Calculated properties

With r2SCAN meta-GGA, we obtain for Ba<sub>4</sub>CuAgSc<sub>2</sub>O<sub>8</sub> [#139] a formation energy of -2.14 eV/atom.
Calculations on WPt<sub>2</sub>Se<sub>4</sub>Te<sub>2</sub> [#8] with BEEF-vdW (remark: doubtful: it includes the strain energy of another functional's geometry) yield a formation energy of -0.18 eV/atom.
With DFT (PBEsol), we obtain for LiSn<sub>2</sub>Cl<sub>5</sub> [#1] a formation energy of -1.21 eV/atom.
Calculations on ScMnNS [#123] with HSE06 hybrid DFT (remark: doubtful: it includes the strain energy of another functional's geometry) yield a formation energy of -1.19 eV/atom.
With HSE06+D3(BJ), we obtain for C2H4Bi4 [Cc] (remark: doubtful: it includes the strain energy of another functional's geometry) a formation energy of 0.35 eV/atom.
With DFT (PBEsol), we obtain for Mg2ScZn [I4/mmm] a formation energy of -0.18 eV/atom.
Calculations on H2GaCl5 [P1] with PBEsol+D3(BJ) (remark: doubtful: it includes the strain energy of another functional's geometry) yield a formation energy of -0.89 eV/atom.
With r²SCAN+D3(BJ), we obtain for C<sub>28</sub>H<sub>14</sub>O<sub>6</sub> [#14] (remark: doubtful: it includes the strain energy of another functional's geometry) a formation energy of -0.25 eV/atom.
Calculations on Sb<sub>7</sub>PS<sub>12</sub> [#6] with SevenNet-0+D3(BJ) (machine-learned potential) yield a formation energy of -0.35 eV/atom.
Calculations on PtCoGa [#12] with DFT-LDA (remark: doubtful: it includes the strain energy of another functional's geometry) yield a formation energy of -0.32 eV/atom.
Calculations on Cd<sub>3</sub>Se<sub>2</sub>Te [#157] with PET-OMAD-S (machine-learned potential) yield a formation energy of -0.49 eV/atom.
With LAK, we obtain for Ge<sub>2</sub>Bi<sub>2</sub>Te<sub>5</sub> [#1] (P1 ordering, 56% unlike pairs) (remark: doubtful: it includes the strain energy of another functional's geometry) a formation energy of -0.01 eV/atom. Measurements on Ge2Bi2Te5 (P-3m1) find a formation enthalpy of -210 kJ/mol (powder, 298 K, EMF of concentration cells).
With r2SCAN meta-GGA, we obtain for Ba7Bi3N2 [I4/mmm] a formation energy of -1.01 eV/atom.
With TM, we obtain for Al2TeSe [Ima2] (remark: doubtful: it includes the strain energy of another functional's geometry) a formation energy of -0.25 eV/atom.
With SevenNet-l3i5 (machine-learned potential), we obtain for K<sub>2</sub>MoBr<sub>5</sub>I [#107] a formation energy of -1.15 eV/atom.
With r²SCAN+SOC, we obtain for Ti<sub>2</sub>GaC [#160] a formation energy of -0.85 eV/atom.
Calculations on Mg<sub>2</sub>AgGaTe<sub>3</sub>Se [#9] with AM05 (remark: doubtful: it includes the strain energy of another functional's geometry) yield a formation energy of -0.54 eV/atom.
With PET-OMAD-S (machine-learned potential), we obtain for ordered In<sub>0.5</sub>Ga<sub>0.5</sub>Te<sub>0.75</sub>S<sub>0.25</sub> [#63] a formation energy of -0.32 eV/atom.
Calculations on Ca<sub>3</sub>Ag<sub>2</sub>Sn<sub>2</sub>P<sub>4</sub> [#164] with TM (remark: doubtful: it includes the strain energy of another functional's geometry) yield a formation energy of -0.59 eV/atom.
With PET-MAD-S 1.6 (machine-learned potential), we obtain for CaMg<sub>5</sub>AlGa [#15] a formation energy of -0.14 eV/atom.
With HSE06 hybrid DFT, we obtain for BaMoSe<sub>4</sub> [#88] a formation energy of -0.90 eV/atom.
With r²SCAN+SOC, we obtain for V<sub>5</sub>Zn<sub>2</sub>Al [#139] (remark: doubtful: it includes the strain energy of another functional's geometry) a formation energy of -0.11 eV/atom.
Calculations on AlB<sub>5</sub>N<sub>4</sub>P<sub>2</sub> [#187] with r²SCAN+rVV10 (remark: doubtful) yield a formation energy of -0.13 eV/atom.
With DFT-LDA, we obtain for Cd<sub>2</sub>Hg<sub>4</sub>Se<sub>3</sub>Te<sub>3</sub> [#156] (remark: doubtful: it includes the strain energy of another functional's geometry) a formation energy of -0.26 eV/atom.
Calculations on RuPt2Ni2Ga5 [P4mm] with PET-OMat-S (machine-learned potential) yield a formation energy of -0.40 eV/atom.
Calculations on Sc<sub>2</sub>CrPt<sub>9</sub> [#123] with vdW-DF2 (remark: doubtful: it includes the strain energy of another functional's geometry) yield a formation energy of -0.65 eV/atom.
With rSCAN, we obtain for Ba<sub>3</sub>GeS<sub>4</sub> [#123] a formation energy of -1.72 eV/atom.
Calculations on Cu<sub>2</sub>CaGeTe<sub>4</sub> [#121] with HSE06 hybrid DFT (remark: doubtful: it includes the strain energy of another functional's geometry) yield a formation energy of -0.53 eV/atom.
Calculations on Ce2Ir3PdSi4 [P-4m2] with SevenNet-0 (machine-learned potential) yield a formation energy of -1.03 eV/atom.
With r²SCAN+rVV10, we obtain for AgZn<sub>2</sub>GaO<sub>4</sub> [#39] (remark: doubtful: it includes the strain energy of another functional's geometry) a formation energy of -1.47 eV/atom.
With HSE06 hybrid DFT, we obtain for V<sub>4</sub>C<sub>2</sub>AsSe [#187] a formation energy of -0.66 eV/atom.
With BEEF-vdW, we obtain for Pd2Pt13 [P-1] (remark: doubtful: it includes the strain energy of another functional's geometry) a formation energy of 0.01 eV/atom.